[HSE06 hybrid DFT] BaB2SiSe6 in P1: theoretical widest DOS gap near the Fermi level E_F = 3.149 eV, theoretical energy of the lowest unoccupied state relative to the highest occupied state = 3.149 eV
[PBEsol0] Mg₃BN₃ in No. 123: theoretical widest DOS gap near the Fermi level E_F = 1.863 eV, theoretical energy of the lowest unoccupied state relative to the highest occupied state = 1.863 eV
[r2SCAN meta-GGA] SnB₂TiO₆ in No. 148, substitutional vanadium impurity at the Ti site, 1 in 4 (remark: doubtful: the run may have ended in a false, metastable or unconverged electronic or spin state): theoretical widest DOS gap near the Fermi level E_F = 0.593 eV, theoretical energy of the lowest unoccupied state relative to the highest occupied state = 0.000 eV
[HSE06 hybrid DFT] GeBi₄Te₇ in No. 164: theoretical widest DOS gap near the Fermi level E_F = 0.961 eV, theoretical energy of the lowest unoccupied state relative to the highest occupied state = 0.961 eV [experiment: band gap = 0.22 eV (0 K, intrinsic conductivity against temperature)]
[PBE0] melilite-type Ba₂MgGe₂O₇: theoretical widest DOS gap near the Fermi level E_F = 6.268 eV, theoretical energy of the lowest unoccupied state relative to the highest occupied state = 6.268 eV
[MN15] 3R delafossite YCuO₂: theoretical widest DOS gap near the Fermi level E_F = 5.832 eV, theoretical energy of the lowest unoccupied state relative to the highest occupied state = 5.832 eV [experiment: YCuO2 (phase not stated): optical gap = 3.5 eV]
[MS1] In₂Al₆P₅As₃ in No. 156: theoretical widest DOS gap near the Fermi level E_F = 1.136 eV, theoretical energy of the lowest unoccupied state relative to the highest occupied state = 1.136 eV
[HSE06+D3(BJ)] Hf₂ZrSnSe₈ in No. 156: theoretical widest DOS gap near the Fermi level E_F = 0.719 eV, theoretical energy of the lowest unoccupied state relative to the highest occupied state = 0.719 eV
[r²SCAN+D3(BJ)] MgBi₂Te₄ in No. 166, neutral Te on the Bi site, 28-atom cell: theoretical widest DOS gap near the Fermi level E_F = 0.269 eV, theoretical energy of the lowest unoccupied state relative to the highest occupied state = 0.000 eV
[vdW-DF2] MgP2 in Pna21: theoretical widest DOS gap near the Fermi level E_F = 1.431 eV, theoretical energy of the lowest unoccupied state relative to the highest occupied state = 1.431 eV
[r²SCAN+D3(BJ)-ATM] Ga₂Te₅ in No. 12, neutral Ga vacancy defect, 35-atom cell: theoretical widest DOS gap near the Fermi level E_F = 0.343 eV, theoretical energy of the lowest unoccupied state relative to the highest occupied state = 0.000 eV [experiment: Ga2Te5 (I4/m): smallest direct gap = 1.36 eV (film, optical absorption corrected for scattering)]
[HSE06 hybrid DFT] beta-CsBiS₂: theoretical widest DOS gap near the Fermi level E_F = 2.347 eV, theoretical energy of the lowest unoccupied state relative to the highest occupied state = 2.347 eV [experiment: band gap = 1.43 eV (β, CsSbS2 type)]
[r²SCAN0] InGaAlSb₃ in No. 8, neutral Ga on the In site, 36-atom cell: theoretical widest DOS gap near the Fermi level E_F = 1.845 eV, theoretical energy of the lowest unoccupied state relative to the highest occupied state = 1.845 eV
[rVV10] WMoSSe₃ in No. 160: theoretical widest DOS gap near the Fermi level E_F = 0.617 eV, theoretical energy of the lowest unoccupied state relative to the highest occupied state = 0.617 eV
[BEEF-vdW] Cr2TiO4 in C2/c: theoretical widest DOS gap near the Fermi level E_F = 0.847 eV, theoretical energy of the lowest unoccupied state relative to the highest occupied state = 0.847 eV
[HSE06 hybrid DFT] Cd2SeTe in Cm, neutral Te vacancy (site 2 of 2), 32-atom cell: theoretical widest DOS gap near the Fermi level E_F = 1.387 eV, theoretical energy of the lowest unoccupied state relative to the highest occupied state = 1.387 eV